Computed values

SiS$_{2}$ (P2$_{1}$/c), B$_\text{Si}$
functional: DD-RSH-CAM
(+1/0) defect level above the top of the valence band: 1.38 eV
(+1/0) defect level below the bottom of the conduction band: 3.58 eV
(0/-1) defect level above the top of the valence band: 1.54 eV
(0/-1) defect level below the bottom of the conduction band: 3.41 eV

wurtzite GaN (P63mc), Mg on Ga's site next to a vacancy of Ga
functional: HSE06
remark: Mg_Ga–v_Ga(+2) can rearrange into a lower defect; the host may rearrange around Mg_Ga–v_Ga(+2); Mg_Ga–v_Ga can rearrange into a lower defect; shallow levels aren't counted
highest stable charge state q$_{max}$: 2 e

Pb0.745Ba0.255S (Fm-3m), random alloy
functional: HSE06
calculated band gap: 1.91 eV

La$_{2}$Ti$_{2}$O$_{7}$(100) surface (Cmc2$_{1}$), terminated by La$_{2}$Ti$_{2}$O$_{7}$ over La$_{2}$Ti$_{2}$O$_{7}$
functional: r2SCAN
occupied surface-state energy referenced to the valence band top: 0.29 eV
direction-averaged surface stress (tensile positive): 1.1 N/m

C15 HoIr$_{2}$(111) surface, terminated by Ho over 3 Ir
functional: r2SCAN
WF: 2.18 eV

Ba$_{2}$Nb$_{6}$O$_{15}$(TeO$_{3}$)$_{2}$(111) surface (C2/m), terminated by O over O, Te, O, Ba and O, from the bulk band edges
functional: HSE06
ionisation energy: 8.06 eV

LiTa$_{0.25}$Nb$_{0.75}$O$_{3}$ (R3c), random-alloy phase
functional: HSE06
calculated band gap: 5.06 eV
measured: undoped LiNb0.75Ta0.25O3 (alloy, R3c): band gap 4.1 eV (diffuse reflectance)

TlBiTe$_{2}$ (R-3m), Te$_\text{Tl}$
functional: r2SCAN+rVV10 with HSE06 band edges
remark: further charges may be stable
(+1/0) defect level above the top of the valence band: 0.67 eV
(+1/0) defect level below the bottom of the conduction band: 0.00 eV

Nb$_{3}$B$_{4}$(011) surface (Immm), terminated by half a plane of Nb over Nb and Nb
functional: r2SCAN
WF: 3.95 eV
measured: Nb3B4 (Immm): work function 3.88 eV (extrapolated to 0 K from linear high-temperature dependence)

Ba$_{0.9}$Sr$_{0.1}$WO$_{4}$ (I4$_{1}$/a), random-alloy phase
functional: HSE06
calculated band gap: 6.31 eV

monoclinic Y2O3 (C2/m), Ca on Y's site, site 4i at 0.19 0 0.14
functional: r2SCAN with HSE06 band edges
PL band width W(300 K) for electron capture by the 0 state: 0.60 eV

Pd4Si (Cmmm), (010) surface, ending in 2 Pd over Si
functional: r2SCAN
WF: 4.80 eV

CuAlP2Se6 (R3)
functional: r2SCAN+rVV10
layer strain upon isolation from the bulk: 0.0 %
layer-to-layer distance in the crystal: 6.69 Å
minimum interlayer atom–atom distance: 3.83 Å

Hf$_{3}$TiO$_{8}$ (I-42m), Hf$_\text{i}$
functional: DD-RSH-CAM
(+4/+3) defect level above the top of the valence band: 4.07 eV
(+4/+3) defect level below the bottom of the conduction band: 2.21 eV

SrSnV2O8 (C2/c), V vacancy
functional: r2SCAN with HSE06 band edges
unpaired electron count at charge -3: 0.00
unpaired electron count at charge -4: 1
unpaired electron count at charge -5: 0.00

CaPt$_{2.5}$Zn$_{2.5}$ (P6/mmm), random-alloy phase
functional: r2SCAN
ΔE$_{mix}$: -263.4 meV per atom
mixing enthalpy interaction parameter: -1.264 eV per shared site
density ρ: 10.95 g/cm^3
excess volume relative to Vegard's law: -0.6 %